## InGaP2 [P3m1]
optB88-vdW results
m_h* (harmonic average over directions): 0.172 m0

## hexagonal SnGe [P63mc]
PBEsol results
ρ: 5.577 g cm⁻³
mean NN distance: 2.641 Å
unit cell dimension a: 4.308 Å
lattice parameter c: 7.089 Å
mean distance d_avg of the 4 nearest atoms from the Sn site: 2.645 Å

## orthorhombic Zn4SeTe3 [Pmm2]
LDA results
remark: without LO-TO splitting
highest-frequency Γ mode without LO–TO splitting: 218 cm⁻¹

## molybdic oxide-II
LDA results
softest optical mode frequency at q = 0 (negative if unstable): 100.4 cm⁻¹

## tetragonal GaHg2Ni3 [P4/mmm]
MACE-MPA-0 (machine-learned potential) results
mean atomic volume: 14.7 Å³ per atom

## famatinite AlGa3As4, (100)-plane biaxial strain: +1%
r2SCAN results
lattice parameter c: 11.45 Å
ρ: 4.829 g cm⁻³
mean NN distance: 2.463 Å
minimum first-shell coordination distance d_min of As: 2.462 Å
maximum first-shell bond length around arsenic: 2.465 Å
out-of-plane strain normal to (100): -0.892 %

## monoclinic silicon dioxide (SiO2) [C2], (001)-plane biaxial strain: -1%
PBE results
unit cell dimension a: 7.587 Å
cell parameter along the b axis: 11.94 Å
lattice parameter c: 4.983 Å
ρ: 1.924 g cm⁻³
mean NN distance: 1.625 Å
minimum first-shell coordination distance d_min of O: 1.613 Å
measured: unstrained SiO2 (amorphous, fused quartz): density 2200 kg/m³ (298 K)

## ferrous selenide (FeSe), 2D slab
PBEsol results
remark: doubtful
unit cell dimension a: 3.620 Å
mean NN distance: 2.277 Å
vertical height h between the lowest and highest atoms: 2.764 Å

## L12 NbZn3 [Pm-3m]
PET-OMat-S (machine-learned potential) results
softest optical mode frequency at q = 0 (negative if unstable): 145.1 cm⁻¹

## rhombohedral LiRbIBr [R3m]
r2SCAN+D4 results
average electron effective mass: 0.37 m0

## rhombohedral Nb3BaO6 [R3m], -0.5% strain applied along the [0001] axis
PBEsol results
mean atomic volume: 12.1 Å³ per atom
measured: unstrained Nb3BaO6 (R3m): volume 13.19 Å³/atom (diffraction)

## orthorhombic Zn3HgSe2Te2 [Pmm2], uniaxially strained by +1.5% along [100], zero transverse strain
PET-MAD-S 1.6+D3(BJ) (machine-learned potential) results
remark: without LO-TO splitting
highest-frequency Γ mode without LO–TO splitting: 211 cm⁻¹

## rhombohedral GaAl2LaO6 [R3], constrained to the InAl2GaO6 lattice
PBEsol results
remark: without LO-TO splitting
highest-frequency Γ mode without LO–TO splitting: 791 cm⁻¹

## LaNdBr4, 2D slab, ε_biax = +6% in plane
PBEsol results
total magnetic moment per atom: 0.70 μB per atom

## Cu2InAlO4 [P-3m1], +3% biaxial strain in the (10-10) plane
PBEsol results
mean atomic volume: 12.1 Å³ per atom

## pyrochlore bismuth pyrostannate [Fd-3m], +1% strain applied along the [001] axis
PBE results
ρ: 8.171 g cm⁻³
mean NN distance: 2.161 Å
minimum first-shell coordination distance d_min of Bi: 2.331 Å
maximum first-shell bond length around bismuth: 2.631 Å
average lateral strain: -0.284 %